First-principles data

At the PBE level, rhombohedral Li1 Na1 Se6 Ta2 (R3) (remark: doubtful: the cell is unstable against strain in DFT) shows an elastic tensor component C$_{11}$ of 66.66 GPa, an elastic tensor component C$_{12}$ of 36.19 GPa, an elastic tensor component C$_{13}$ of 25.78 GPa, an elastic tensor component C$_{33}$ of 60.61 GPa and an elastic tensor component C$_{44}$ of -7.85 GPa. At the PET-OMat-S (machine-learned potential) level, trigonal B2 Ga1 N2 Sb1 (P3m1) shows an elastic tensor component C$_{11}$ of -141.3 GPa, an elastic tensor component C$_{12}$ of 434.5 GPa, an elastic tensor component C$_{13}$ of 90.06 GPa, an elastic tensor component C$_{33}$ of 322.3 GPa and an elastic tensor component C$_{44}$ of 69.71 GPa. According to MACE-MPA-0 (machine-learned potential), tetragonal Mn1 O6 Pb1 Ti2 (P4/mmm) has an elastic tensor component C$_{11}$ of 263.7 GPa, an elastic tensor component C$_{12}$ of 144.2 GPa, an elastic tensor component C$_{13}$ of 116.0 GPa, an elastic tensor component C$_{33}$ of 285.7 GPa and an elastic tensor component C$_{44}$ of -2.41 GPa. According to PET-MAD-S 1.6 (machine-learned potential), rhombohedral Au1 F5 Li4 (R-3m) has an elastic tensor component C$_{11}$ of 92.29 GPa, an elastic tensor component C$_{12}$ of 90.59 GPa, an elastic tensor component C$_{13}$ of 34.30 GPa, an elastic tensor component C$_{33}$ of 170.1 GPa and an elastic tensor component C$_{44}$ of -1954 GPa. At the PET-OMat-S+D3(BJ) (machine-learned potential) level, tetragonal Cu2 Pb1 Se4 Ti1 (I-4) shows an elastic tensor component C$_{11}$ of 65.97 GPa, an elastic tensor component C$_{12}$ of 52.25 GPa, an elastic tensor component C$_{13}$ of 51.83 GPa, an elastic tensor component C$_{33}$ of 61.99 GPa and an elastic tensor component C$_{44}$ of -12.70 GPa. According to PET-MAD-S 1.6 (machine-learned potential), cubic Nb1 Pt1 Ru2 (Fm-3m) (remark: doubtful: the cell is unstable against strain in DFT) has an elastic tensor component C$_{11}$ of 203.6 GPa, an elastic tensor component C$_{12}$ of 265.3 GPa and an elastic tensor component C$_{44}$ of 131.6 GPa. At the PET-OMat-S (machine-learned potential) level, cubic tin monosulfide (Fm-3m) (fixed GeS cell) shows an elastic tensor component C$_{11}$ of 289.6 GPa, an elastic tensor component C$_{12}$ of 17.84 GPa and an elastic tensor component C$_{44}$ of -11.82 GPa. According to PBE, bcc ruthenium (remark: doubtful: the cell is unstable against strain in DFT) has an elastic tensor component C$_{11}$ of 48.72 GPa, an elastic tensor component C$_{12}$ of 399.0 GPa and an elastic tensor component C$_{44}$ of 172.6 GPa. According to PET-OMAD-S (machine-learned potential), trigonal As1 Br1 Hg2 (P3m1) has an elastic tensor component C$_{11}$ of 44.95 GPa, an elastic tensor component C$_{12}$ of 39.54 GPa, an elastic tensor component C$_{13}$ of 38.67 GPa, an elastic tensor component C$_{33}$ of 91.12 GPa and an elastic tensor component C$_{44}$ of 1.13 GPa. According to PBE+D4, AsBNP (P3m1) (remark: doubtful: the cell is unstable against strain in DFT) has an elastic tensor component C$_{11}$ of 102.0 GPa, an elastic tensor component C$_{12}$ of 14.81 GPa, an elastic tensor component C$_{13}$ of 59.18 GPa, an elastic tensor component C$_{33}$ of 78.86 GPa and an elastic tensor component C$_{44}$ of -55.42 GPa. Experiment gives unstrained ZrC (Fm-3m) a C11 of 470 GPa (roughly, at room temperature, from phonon dispersion curves). According to PBE, cubic zirconium carbide (Fm-3m) (fixed TaC cell) (remark: doubtful) has an elastic tensor component C$_{11}$ of 818.7 GPa. At the LDA level, cubic tungsten (Fm-3m) (remark: doubtful: the cell is unstable against strain in DFT) shows an elastic tensor component C$_{11}$ of 105.8 GPa, an elastic tensor component C$_{12}$ of 417.1 GPa and an elastic tensor component C$_{44}$ of -119.8 GPa. At the SevenNet-l3i5+D3(BJ) (machine-learned potential) level, tetragonal La1 Nb2 O8 Sc1 (I-4) shows an elastic tensor component C$_{11}$ of 210.4 GPa, an elastic tensor component C$_{12}$ of 134.0 GPa, an elastic tensor component C$_{13}$ of 85.87 GPa, an elastic tensor component C$_{33}$ of 179.6 GPa and an elastic tensor component C$_{44}$ of 22.53 GPa. According to PBE, cubic Al2 Pb1 (Fm-3m) (remark: doubtful: the cell is unstable against strain in DFT) has an elastic tensor component C$_{11}$ of 25.77 GPa, an elastic tensor component C$_{12}$ of 42.42 GPa and an elastic tensor component C$_{44}$ of -7.90 GPa. At the PET-OMat-S (machine-learned potential) level, CuInSn (I4mm) shows an elastic tensor component C$_{11}$ of 83.12 GPa, an elastic tensor component C$_{12}$ of 39.35 GPa, an elastic tensor component C$_{13}$ of 31.34 GPa, an elastic tensor component C$_{33}$ of 71.24 GPa and an elastic tensor component C$_{44}$ of -6.50 GPa. At the PET-OMAD-S (machine-learned potential) level, trigonal C2 Pb1 Si2 Sn1 (P3m1) shows an elastic tensor component C$_{11}$ of 179.4 GPa, an elastic tensor component C$_{12}$ of 59.75 GPa, an elastic tensor component C$_{13}$ of 28.41 GPa, an elastic tensor component C$_{33}$ of 113.3 GPa and an elastic tensor component C$_{44}$ of -9.24 GPa. At the PET-OMat-S (machine-learned potential) level, cubic B1 La1 Pd3 (Pm-3m) (under 4 GPa) shows an elastic tensor component C$_{11}$ of 214.7 GPa, an elastic tensor component C$_{12}$ of 105.9 GPa and an elastic tensor component C$_{44}$ of -6.63 GPa. According to MACE-MPA-0 (machine-learned potential), tetragonal Mn3 W1 Zn4 (P4/mmm) has an elastic tensor component C$_{11}$ of 106.2 GPa, an elastic tensor component C$_{12}$ of 150.9 GPa, an elastic tensor component C$_{13}$ of 111.7 GPa, an elastic tensor component C$_{33}$ of 198.3 GPa and an elastic tensor component C$_{44}$ of 93.82 GPa. At the LDA level, tetragonal Al2 O2 Se1 (I4/mmm) (remark: doubtful: the cell is unstable against strain in DFT) shows an elastic tensor component C$_{11}$ of 252.1 GPa, an elastic tensor component C$_{12}$ of 162.6 GPa, an elastic tensor component C$_{13}$ of 40.74 GPa, an elastic tensor component C$_{33}$ of 199.9 GPa and an elastic tensor component C$_{44}$ of -33.21 GPa. According to EAM (force field), TiCoCu2 (P4mm) (remark: doubtful: it relaxed to a cell whose proportions differ from the given one's by over 8%) has an elastic tensor component C$_{11}$ of 111.1 GPa, an elastic tensor component C$_{12}$ of 118.7 GPa, an elastic tensor component C$_{13}$ of 102.7 GPa, an elastic tensor component C$_{33}$ of 125.2 GPa and an elastic tensor component C$_{44}$ of 81.18 GPa. According to r2SCAN, cubic Hg1 Ta3 (Pm-3m) (remark: doubtful: the cell is unstable against strain in DFT) has an elastic tensor component C$_{11}$ of 135.5 GPa, an elastic tensor component C$_{12}$ of 218.1 GPa and an elastic tensor component C$_{44}$ of 65.25 GPa. At the SevenNet-0 (machine-learned potential) level, cubic chromium (Fm-3m) (remark: doubtful: the cell is unstable against strain in DFT) shows an elastic tensor component C$_{11}$ of 116.4 GPa, an elastic tensor component C$_{12}$ of 174.2 GPa and an elastic tensor component C$_{44}$ of -12.94 GPa. According to MACE-MPA-0 (machine-learned potential), Ti2PtZn (P4/mmm) has an elastic tensor component C$_{11}$ of 134.7 GPa, an elastic tensor component C$_{12}$ of 141.9 GPa, an elastic tensor component C$_{13}$ of 112.7 GPa, an elastic tensor component C$_{33}$ of 176.6 GPa and an elastic tensor component C$_{44}$ of 70.27 GPa. At the MACE-MPA-0 (machine-learned potential) level, rhombohedral Al2 Ga1 In1 Se6 (R3) shows an elastic tensor component C$_{11}$ of 86.35 GPa, an elastic tensor component C$_{12}$ of 62.42 GPa, an elastic tensor component C$_{13}$ of 21.82 GPa, an elastic tensor component C$_{33}$ of 55.82 GPa and an elastic tensor component C$_{44}$ of -1.70 GPa. According to PBEsol, NaICl2 (R-3m) (remark: doubtful: the cell is unstable against strain in DFT) has an elastic tensor component C$_{11}$ of 11.96 GPa, an elastic tensor component C$_{12}$ of 25.31 GPa, an elastic tensor component C$_{13}$ of 5.40 GPa, an elastic tensor component C$_{33}$ of 21.02 GPa and an elastic tensor component C$_{44}$ of 7.92 GPa. According to PET-OMat-S (machine-learned potential), Mn3Fe2Ni5 (P4/mmm) has an elastic tensor component C$_{11}$ of 139.4 GPa, an elastic tensor component C$_{12}$ of 173.6 GPa, an elastic tensor component C$_{13}$ of 107.1 GPa, an elastic tensor component C$_{33}$ of 201.2 GPa and an elastic tensor component C$_{44}$ of 91.64 GPa. According to PET-OMat-S (machine-learned potential), rhombohedral Bi2 Fe1 La1 O6 (R3) has an elastic tensor component C$_{11}$ of 137.7 GPa, an elastic tensor component C$_{12}$ of 114.8 GPa, an elastic tensor component C$_{13}$ of 50.47 GPa, an elastic tensor component C$_{33}$ of 99.05 GPa and an elastic tensor component C$_{44}$ of 25.10 GPa. At the SevenNet-l3i5 (machine-learned potential) level, AuBi2 (P6/mmm) (remark: doubtful: the cell is unstable against strain in DFT) shows an elastic tensor component C$_{11}$ of 42.50 GPa, an elastic tensor component C$_{12}$ of 107.1 GPa, an elastic tensor component C$_{13}$ of 26.38 GPa, an elastic tensor component C$_{33}$ of 77.56 GPa and an elastic tensor component C$_{44}$ of -12.28 GPa. At the r2SCAN+D3(BJ) level, tetragonal Bi1 O1 S2 Sc1 (P4/nmm) (remark: doubtful: the cell is unstable against strain in DFT) shows an elastic tensor component C$_{11}$ of 158.4 GPa, an elastic tensor component C$_{12}$ of 61.14 GPa, an elastic tensor component C$_{13}$ of 43.04 GPa, an elastic tensor component C$_{33}$ of 91.75 GPa and an elastic tensor component C$_{44}$ of -23.92 GPa. According to MACE-MPA-0+D3(BJ) (machine-learned potential), Zr2PbSiO8 (I-4) has an elastic tensor component C$_{11}$ of 222.5 GPa, an elastic tensor component C$_{12}$ of 255.0 GPa, an elastic tensor component C$_{13}$ of 134.6 GPa, an elastic tensor component C$_{33}$ of 286.0 GPa and an elastic tensor component C$_{44}$ of 11.08 GPa. According to MACE-MPA-0 (machine-learned potential), GdGa3B3 (R3m) has an elastic tensor component C$_{11}$ of 79.17 GPa, an elastic tensor component C$_{12}$ of 91.78 GPa, an elastic tensor component C$_{13}$ of 47.27 GPa, an elastic tensor component C$_{33}$ of 92.28 GPa and an elastic tensor component C$_{44}$ of -4.90 GPa. According to PBE, Mg3PbF8 (Pm-3m) (remark: doubtful: the cell is unstable against strain in DFT) has an elastic tensor component C$_{11}$ of 184.9 GPa, an elastic tensor component C$_{12}$ of 44.75 GPa and an elastic tensor component C$_{44}$ of -37.11 GPa.